Calculations on TaOsAgZn intermetallic (P4mm) (under 8 GPa pressure) with DFT (PBEsol) yield a lattice parameter a of 3.280 Å, a c-axis length of 5.551 Å, a ρ of 15.14 g/cc, an average nearest-neighbour interatomic distance of 2.536 Å and an average distance from the Ag site to its 14 nearest neighbors of 2.926 Å.
Calculations on zinc-blende boron phosphide (F-43m) (biaxial ε∥ = +0.8%, (001) plane) with PW91 yield a ΔE vs. the undeformed cell of 1.446 meV per atom and a mean in-plane normal stress in the tension-positive convention of 2.981 GPa.
With DFT (PBE), we obtain for a two-dimensional (2D) nanosheet of WReS2Te2 a mean density of states in a window of roughly ±0.2 eV centred on EF of 0.490 states/eV per atom.
With DFT (PBE), we obtain for SbAl (I41/amd) (cell parameters taken from TiAl) a computed VBM–CBM gap of 0.00 eV. When unstrained SbAl (F-43m) is measured, the band gap is 1.6 eV.
With PET-OMat-S (machine-learned potential), we obtain for La3Ru8B6 (lanthanum ruthenium boride) (Fmmm) an average volume per atom of 14.2 Å³ per atom.
Calculations on CeB6 (cerium hexaboride) (Pm-3m) ([111] axis strained uniaxially by +0.5%) with PBEsol+D3(BJ) (remark: doubtful) yield a mean density of states in a window of roughly ±0.2 eV centred on EF of 0.689 states/eV per atom and a spin polarization P close to the Fermi level of 58.85 %.
With DFT (PBE), we obtain for double perovskite Ba2LiOsO6 (biaxial ε∥ = -0.75%, (111) plane) a lattice parameter a of 8.170 Å, a ρ of 6.916 g/cc, an average nearest-neighbour interatomic distance of 2.132 Å, a shortest O–neighbor distance in the first coordination shell of 1.913 Å, a distance from O to its farthest first-shell neighbor of 1.913 Å and a lattice strain Δd/d0 of the (111) planes of 0.416 %. In experiments on unstrained Ba2LiOsO6 (Fm-3m), a = 8.083 Å (90 K, time-of-flight neutron powder diffraction).
Calculations on a two-dimensional (2D) nanosheet of WTe2 (tungsten ditelluride) (biaxial in-plane strain ε = +2%) with Stillinger-Weber (force field) yield a ΔE vs. the undeformed cell of 9.167 meV per atom and an average in-plane stress σ2D (+ tensile, − compressive) of 1.915 N/m.
With SevenNet-0 (machine-learned potential), we obtain for In2Al3NP4 (R3m) (under 6 GPa pressure) an average volume per atom of 19.1 Å³ per atom.
Calculations on TiVN2 (Pmm2) (-1% biaxial strain in the (010) plane) with GFN1-xTB (tight binding) yield a ΔE vs. the undeformed cell of 1.847 meV per atom and a mean in-plane normal stress in the tension-positive convention of -3.881 GPa.
With WC, we obtain for hafnium indium carbide MAX phase a ΔEf of -0.80 eV atom⁻¹.
With hybrid DFT (HSE06), we obtain for ordered Ta0.25Nb0.75O2 (Cmmm) a computed VBM–CBM gap of 0.00 eV.
Calculations on Mg4H7F (Amm2) ([010] axis strained uniaxially by -1%) with DFT (PBE) yield a computed smallest valence-to-conduction band gap at the same k-point of 4.794 eV.
Calculations on ordered In0.5Ga0.5P (P3m1) (biaxial ε∥ = -2.4%, (0001) plane) with DFT-LDA yield a computed smallest valence-to-conduction band gap at the same k-point of 0.608 eV. As measured, unstrained In0.5Ga0.5P (alloy, F-43m) has a band gap of 1.85 eV (direct).
With DFT (r2SCAN), we obtain for NbWCN (P3m1) (remark: doubtful: it includes the strain energy of another functional's geometry) a ΔEf of -0.69 eV atom⁻¹.
Calculations on Mg2SiO4 (magnesium orthosilicate) (Pbam) with DFT (PBEsol) yield a ρ of 3.777 g/cc, an average nearest-neighbour interatomic distance of 1.869 Å, a lattice parameter a of 5.005 Å, a unit-cell edge length b of 8.780 Å, a c-axis length of 2.815 Å and a min. NN distance for Mg of 2.048 Å. Experiment gives Mg2SiO4 (olivine, Pnma) a density of 3.21 g/cm³.
Calculations on Ga3PAsSb (Imm2) with HSE06@PBE yield a computed VBM–CBM gap of 1.00 eV.
With MACE-MPA-0+D3(BJ) (machine-learned potential), we obtain for Pb3SnTi2O9 (Cmmm) a ΔEf of -2.20 eV atom⁻¹.
Calculations on ZrW2Mo intermetallic (P2/m) with PW91 yield an average volume per atom of 17.1 Å³ per atom.
With DFT (r2SCAN), we obtain for SnCdSe2 (tin cadmium selenide) (P4/mmm) ([001] axis strained uniaxially by -2.4%) a mean density of states in a window of roughly ±0.2 eV centred on EF of 0.164 states/eV per atom, a ΔE vs. the undeformed cell of 5.936 meV per atom and a uniaxial stress (tension positive) of -3.238 GPa.
Calculations on CoCuAl intermetallic (Pmmm) with DFT (r2SCAN) (remark: doubtful) yield an average volume per atom of 14.6 Å³ per atom.
Calculations on LaGa2 (P6/mmm) (-0.5% biaxial strain in the (0001) plane) with DFT (PBEsol) yield a mean density of states in a window of roughly ±0.2 eV centred on EF of 0.560 states/eV per atom, an average Fermi velocity of 4.569 10⁵ m/s, a ΔE vs. the undeformed cell of 0.710 meV per atom and a mean in-plane normal stress in the tension-positive convention of -0.917 GPa.
With r2SCAN+D3(BJ), we obtain for 1T'-tantalum ditelluride (C2/m) (biaxial ε∥ = -1.5%, (001) plane) a distance from Ta to its farthest first-shell neighbor of 2.910 Å and a lattice strain Δd/d0 of the (001) planes of 0.714 %.
With DFT (PBE), we obtain for NiCuZn2 intermetallic (Pmmm) (biaxial ε∥ = +1.2%, (010) plane) a lattice parameter a of 2.730 Å, a unit-cell edge length b of 3.360 Å, a c-axis length of 5.499 Å, a ρ of 8.329 g/cc, an average nearest-neighbour interatomic distance of 2.553 Å and a shortest Cu–neighbor distance in the first coordination shell of 2.588 Å.
With DFT-LDA, we obtain for WC-type niobium nitride (biaxial ε∥ = +1%, (0001) plane) a mean density of states in a window of roughly ±0.2 eV centred on EF of 0.131 states/eV per atom, a ΔE vs. the undeformed cell of 5.143 meV per atom and a mean in-plane normal stress in the tension-positive convention of 7.686 GPa.
Calculations on WCo2Ni2Si7 (R3m) (+1% biaxial strain in the (0001) plane) with DFT (PBEsol) yield an average volume per atom of 13.3 Å³ per atom.
Calculations on RuCoNi intermetallic (I4mm) with DFT (r2SCAN) (remark: doubtful) yield a total magnetic moment per atom of 0.92 μ_B/atom.
With MACE-MPA-0 (machine-learned potential), we obtain for Ba3ZrPb2O9 (P4/mmm) a compression modulus of 113 GPa.
Calculations on ordered Hf0.5Ti0.5N (P4/mmm) with DFT (PBE) (remark: without LO-TO splitting) yield a highest Γ-point phonon frequency of 548 cm⁻¹.
Calculations on CuSbF4 (Cmmm) (under 3 GPa pressure) with SevenNet-l3i5 (machine-learned potential) (remark: doubtful: it relaxed to a cell whose proportions differ from the given one's by over 8%) yield an average volume per atom of 14.5 Å³ per atom.
With revTPSS, we obtain for AuIn intermetallic (P3m1) (biaxial ε∥ = -3%, (0001) plane) a mean density of states in a window of roughly ±0.4 eV centred on EF of 0.335 states/eV per atom.
Calculations on wurtzite Si0.5Ge0.5 with MACE-MPA-0 (machine-learned potential) yield a Hill shear modulus of 46.44 GPa, a Hill Young's modulus EH of 116.0 GPa, a relative energy vs. the Imm2 polymorph of 11.05 meV per atom, a νH of 0.249, a Vickers hardness predicted by an empirical model of 7.012 GPa and a polycrystalline longitudinal sound velocity of 6.032 km s⁻¹.